{"compound": "2H-LiNbS2", "system": "-2.4% uniaxial strain along [11-20]", "method": "HSE06", "calculated smallest direct gap [eV]": 2.197}
{"compound": "Pb3Zr2O7", "space_group": "I4/mmm", "system": "at 6 GPa", "method": "r2SCAN", "hole mass (harmonic mean over directions) [m_e]": 0.538}
{"compound": "TmLi2In", "space_group": "Fm-3m", "method": "r2SCAN+rVV10", "volume [Å³/atom]": 20.2}
{"compound": "Ta2W3MoN6", "space_group": "P3m1", "method": "PET-OMat-S (machine-learned potential)", "volume [Å³/atom]": 12.3}
{"compound": "Zr2CrN", "space_group": "P63/mmc", "method": "PBE", "remark": "doubtful: it includes the strain energy of another functional's geometry", "energy of formation [eV/atom]": -0.61}
{"compound": "CdSnAs2", "space_group": "R-3m", "method": "LDA", "bulk modulus [GPa]": 77}
{"compound": "Sn2TiTaO6", "space_group": "P4/mmm", "method": "SCAN", "density of states within about 0.2 eV of the Fermi level [states/eV per atom]": 0.338}
{"compound": "α-GeTe", "system": "-1% biaxial strain in the (11-20) plane", "method": "PBE", "volume [Å³/atom]": 28.3, "expt.": "unstrained GeTe (Fm-3m): volume = 27.27 Å³/atom (diffraction)"}
{"compound": "Ba2ZnAsBi", "space_group": "Ima2", "system": "+2.4% uniaxial strain along [100], other dimensions held", "method": "MACE-MPA-0 (machine-learned potential)", "energy relative to the unstrained cell [meV/atom]": 3.529, "uniaxial stress, positive in tension [GPa]": 1.308}
{"compound": "TiNbSi4", "space_group": "F222", "system": "+1.5% uniaxial strain along [001]", "method": "PBEsol", "lattice constant a [Å]": 4.766, "lattice constant b [Å]": 8.241, "lattice constant c [Å]": 8.696, "density [g/cm³]": 4.923, "mean distance to the nearest neighbour [Å]": 2.558, "shortest distance from Nb to its first shell of neighbours [Å]": 2.597}
{"compound": "W3Mo2N5", "space_group": "P-6m2", "system": "+0.8% uniaxial strain along [11-20]", "method": "LDA", "density of states within about 0.2 eV of the Fermi level [states/eV per atom]": 0.551}
{"compound": "SrCaTi2O6", "space_group": "I-42m", "method": "r2SCAN", "calculated smallest direct gap [eV]": 2.670}